DFT results

[DFT-PBEsol] cubic lithium platinum hydride (Li₂PtH₆) in Fm3̄m, +2.4% biaxial strain in the (001) plane: static dielectric constant κ = 12
[DFT-r2SCAN] tetragonal calcium aluminum telluride (CaAl₂Te₄) in P4/nbm: static dielectric constant κ = 13
[DFT-PBEsol] monoclinic GeO₂ in Cc: static dielectric constant κ = 5; vs experiment: GeO2 (P42/mnm): static permittivity 14.5 (single crystal, in the basal plane, infrared reflectance)
[DFT-PBEsol] tetragonal NaLi₂BrI₂ in I4/mmm: static dielectric constant κ = 16
[DFT-PBEsol] tetragonal Cu₂CaGeS₄ in I4̄2m (remark: doubtful): static dielectric constant κ = 11
[r2SCAN+D4] trigonal Ca₂SF₂ in P3̄m1, +4.5% shear strain between [0001] and [1-100]: static dielectric constant κ = 9
[DFT-PBEsol] monoclinic Mg₃Te₂S in Cc, +1.5% biaxial strain in the (001) plane, other dimensions held: static dielectric constant κ = 8
[DFT-PBEsol] tetragonal BaMgSF₂ in P4mm: static dielectric constant κ = 10
[DFT-PBEsol] trigonal barium titanium tin oxide (Ba₃TiSn₂O₉) in P3̄m1: static dielectric constant κ = 32
[DFT-PBEsol] rhombohedral CsSbTe₂ in R3̄m (remark: doubtful): static dielectric constant κ = 35
[DFT-PBEsol] baddeleyite-type NbNO: static dielectric constant κ = 31
[DFT-PBEsol] antifluorite Li2Te in Fm-3m: static dielectric constant κ = 8